crystal & symmetry & system & method & remark & maximum zone-center phonon frequency (no LO-TO splitting) [cm⁻¹] & experiment \\
\hline
CdZnSeTe & R3m & +1% uniaxial strain along [1-100] & PET-MAD-S 1.6 (machine-learned potential) & without LO-TO splitting & 203 & - \\
GaVC2 & P63mc & - & RPBE & without LO-TO splitting & 803 & - \\
InGa2P3 & P3m1 & -3.6% biaxial strain in the (11-20) plane & GFN1-xTB (tight binding) & without LO-TO splitting & 392 & - \\
AlBNAs & R3m & - & DFT-PBEsol & without LO-TO splitting & 863 & - \\
MgAg2In & Fm-3m & - & PET-OMat-S (machine-learned potential) & without LO-TO splitting & 187 & - \\
Mo2Se2TeS & - & free-standing 2D crystal & DFT-PBE & without LO-TO splitting & 332 & - \\
PbCuO2 & P4/mmm & - & MACE-MPA-0 (machine-learned potential) & without LO-TO splitting & 453 & - \\
ordered Si0.5Ge0.5 & P3m1 & +1.5% biaxial strain in the (0001) plane, other dimensions held & Tersoff (force field) & without LO-TO splitting & 490 & Si0.5Ge0.5 (diamond-type random alloy, Fd-3m): highest zone-centre phonon = 490 cm⁻¹ (film, 300 K, Raman scattering) \\
InTe & P63/mmc & -3.6% biaxial strain in the (0001) plane & PET-MAD-S 1.6+D3(BJ) (machine-learned potential) & without LO-TO splitting & 220 & - \\
titanium disulfide (TiS2) & P-3m1 & +3% biaxial strain in the (0001) plane, other dimensions held & DFT (LDA) & without LO-TO splitting & 355 & - \\
CdCl2-type NiCl2 & R-3m & +1% biaxial strain in the (0001) plane & DFT (LDA) & without LO-TO splitting & 279 & - \\
Li2MnCoP2 & P-4m2 & +1% biaxial strain in the (001) plane & DFT-PBEsol & without LO-TO splitting & 419 & - \\